Volume: theory against experiment

CeCr2Al20 (Fd-3m): calculated: r²SCAN 16.15 Å³/atom | lab: 16.54 Å³/atom (298 K, diffraction)
C2H4N2O4 (P-1): calculated: r2SCAN+rVV10 9.3 Å³/atom | lab: 9.93 Å³/atom (100 K, diffraction)
alpha-HgS: calculated: PET-MAD-S 1.6 (machine-learned potential) 25 Å³/atom; HSE06+D3 23.04 Å³/atom; r2SCAN+D4 24.38 Å³/atom; BLYP 26.7 Å³/atom; GGA-PBEsol 22.94 Å³/atom; HSEsol 23.88 Å³/atom; r2SCAN+rVV10 23.82 Å³/atom | lab: 23.55 Å³/atom (diffraction)
YTaO4 (P2/c): calculated: LDA 11.65 Å³/atom; r2SCAN+rVV10 12.14 Å³/atom | lab: 12.21 Å³/atom (diffraction); 12.25 Å³/atom (diffraction); 12.22 Å³/atom (diffraction)
C2H2BF3IN (P21/c): calculated: r2SCAN+rVV10 13.78 Å³/atom | lab: 14.87 Å³/atom (173 K, diffraction)
C6H16Br6N4O4Re (P-1): calculated: r2SCAN+rVV10 12.6 Å³/atom | lab: 13.01 Å³/atom (120 K, diffraction)
Sr8Cu3In4N5 (Immm): calculated: r2SCAN+rVV10 22.07 Å³/atom; GGA-PBE 22.87 Å³/atom; r²SCAN 22.42 Å³/atom | lab: 22.43 Å³/atom (diffraction)
Tm4Si2O7S3 (I41/amd): calculated: r²SCAN 13.89 Å³/atom; HSE 13.92 Å³/atom | lab: 14.05 Å³/atom (diffraction)
K2SnO3 (Pnma): calculated: r2SCAN+rVV10 17.13 Å³/atom; GGA-PBEsol 17.3 Å³/atom; LDA 16.52 Å³/atom; MACE-MPA-0 (machine-learned potential) 18.55 Å³/atom; SevenNet-0+D3(BJ) (machine-learned potential) 17.67 Å³/atom; HSE 17.64 Å³/atom; r²SCAN 17.45 Å³/atom | lab: 17.66 Å³/atom (diffraction)
C20H14N4O4 (P-1): calculated: r2SCAN+rVV10 9.79 Å³/atom | lab: 10.17 Å³/atom (173 K, diffraction); 10.40 Å³/atom (90 K, diffraction)
La3RuBr3 (I4132): calculated: r2SCAN+rVV10 31.31 Å³/atom | lab: 31.83 Å³/atom (293 K, diffraction)
C7H10BrNO4S (P-1): calculated: r2SCAN+rVV10 10.06 Å³/atom | lab: 10.61 Å³/atom (298 K, diffraction)